First-principles data

Within MACE-MPA-0 (machine-learned potential), the (110) facet of TiNbGe4 (F222) (6.6 Å thick film) is found to have a surface energy of 1.46 J/m2. A sheet of Fe2AsCl (P4mm) (4 layers) was studied in rev-vdW-DF2, where its cleavage energy equals 0.37 J/m2. wurtzite BN was studied in PET-MAD-S 1.6 (machine-learned potential), where its volume equals 5.9 Å³/atom. As measured, BN (F-43m) has a volume of 5.91 Å³/atom (diffraction). rock-salt ZrC (Fm-3m) was studied in DFT (PBE), where its density of states within about 0.4 eV of the Fermi level equals 0.154 states/eV per atom. Within PET-OMAD-S (machine-learned potential), the (100) facet of ZrSiS (P4/nmm) (7.0 Å thick film) is found to have a surface energy of 1.70 J/m2. fcc Pb was studied in DFT (PBEsol), where its lattice constant a equals 4.938 Å, its density equals 11.43 g/cm³, its mean distance to the nearest neighbour equals 3.491 Å and its mean distance from Pb to its 12 nearest neighbours equals 3.491 Å. Experimentally, it has a = 4.95 Å (polycrystal, 298 K, X-ray powder diffraction) and a density of 11.3 g/cm³ (300 K). Within DFT (PBEsol), the (110) facet of Ta2VC3 (I4/mmm) (6.5 Å thick film) is found to have a work function of 3.72 eV. Within vdW-DF-cx, the (100) facet of Ti4CN (I-4m2) (8.3 Å thick film) is found to have a density of states within about 0.2 eV of the Fermi level of 0.542 states/eV per atom.